First-principles data

In2BP3O12 (P63/m), on the r2SCAN structure | G₀W₀@HSE06 | calculated minimum direct band gap 7.99 eV
CsCl-type TmAu | revPBE+D3 | enthalpy of formation -0.87 eV per atom
Ca3Ga3TaSi2O14 (P321) | vdW-DF3-opt2 | calculated minimum direct band gap 4.08 eV
cobalt titanate (CoTiO$_{3}$) (R$\bar{3}$) | HSE06+D3 (remark: D3 may have made this false) | enthalpy of formation -2.54 eV per atom [measured: formation enthalpy = -1208 kJ/mol (298 K, Kubaschewski's thermochemical tables)]
tantalum nickel sulfide (Ta$_{2}$NiS$_{5}$) (Cmcm) | PBEsol | average volume per atom 19.4 Å^3/atom
MnPt (P4/mmm) | r2SCAN0 (remark: in its own antiferromagnetic order) | net magnetization 0.00 μ_B/atom
bowieite (rhodium(III) sulfide) | HSE06 | enthalpy of formation -0.72 eV per atom [measured: formation enthalpy = -262.47 kJ/mol (298 K)]
LiCrGe2O6 (P21/c) | revPBE+D3 | C33 167 GPa | C44 56.1 GPa | C66 63.4 GPa
monoclinic copper germanium sulfide | PBEsol | cell parameter a 6.383 angstrom | length of lattice vector b 11.123 angstrom | c-axis lattice parameter 6.416 angstrom | angle β between lattice vectors a and c 109.22 degrees [measured: a = 6.44, b = 11.32, c = 6.43 Å (on the paper's own axes)]
EuO (Fm-3m) | r2SCAN+D3 | C33 228 GPa | C44 55.5 GPa | C66 55.5 GPa [measured: C44 = 54.2 GPa (78 K)]
wolframite-type manganese molybdate | revPBE+D3 (remark: D3 may have made this false) | electronic part of the relative permittivity (ε$_{el}$) 13.2
CoP (Pnma) | vdW-DF-cx | G$_{iso}$ 117 GPa | E (polycrystalline average) 296 GPa | orientation-averaged Poisson's ratio 0.265 | C11 373 GPa | C12 152 GPa | C13 126 GPa